Zr8CN2 (C2/m) by SOGGA -> mean density of states in a window of roughly ±0.4 eV centred on E_F 0.693 states/eV per atom
MgGa2SiN4 (I-42m), Cd at the Ga position, sublattice concentration 1/10 by r²SCAN -> total spin magnetic moment of the cell 1 μ_B, maximum local spin moment 0.128 μ_B
SrPtWO6 (P312) by PET-OMAD-S (machine-learned potential) -> softest optical mode frequency at q = 0 (negative if unstable) 99.29 cm⁻¹
K3NbO2S2 (Fmm2), (110) slab, 13.7-Å-thick slab by r²SCAN -> E_surf 0.3 J m⁻²
SnSSe (C2/c), sheet, 1 layer by r2SCAN+D3(BJ) -> calculated bandgap energy 1.4 eV; vs measured: SnSSe (alloy, P-3m1): band gap = 1.59 eV (nanostructure, diffuse reflectance)
Cr2SnSi3 (C2) by PET-OMat-S (machine-learned potential) -> bulk elastic modulus 159 GPa
SrRuPF (P4/nmm), (100) slab, 6.0-Å-thick slab by PET-MAD-S 1.6 (machine-learned potential) -> E_surf 1.4 J m⁻²
Cd4HgS4Se (R3m), (11-20) surface, 8.3 Å film by r2SCAN+D3(BJ) -> calculated minimum direct band gap 1.748 eV
magnesium nitride (R-3c) by sX-LDA -> calculated bandgap energy 1.9 eV; vs measured: Mg3N2 (Ia-3): band gap = 2.8 eV
Rh2Pd (I4/mmm) by GGA-PBEsol -> formation energy 0.1 eV atom⁻¹
TiW2NbSe8 (P-6m2), neutral W-site vacancy, periodic cell with 36 atoms by r2SCAN+rVV10 -> mean density of states in a window of roughly ±0.4 eV centred on E_F 0.518 states/eV per atom
CuS2C2O6F6 (P-1), freestanding sheet, layer count 2 by HISS -> hole effective mass (harmonic mean over directions) 1.902 m_e, maximum local spin moment 0.851 μ_B